Computed values

| Crystal | Symmetry | Case | Theory | Average volume per atom [Å³/atom] | experimental value |
|---|---|---|---|---|---|
| cubic La1 Zn1 | Pm-3m, cubic | - | DFT (PBEsol) | 25.2 | volume 26.37 Å³/atom (diffraction) |
| α-magnesium antimonide | - | under 2 GPa | DFT (PBEsol) | 24.8 | Mg3Sb2 (P-3m1) at ambient pressure: volume 26.18 Å³/atom (diffraction) |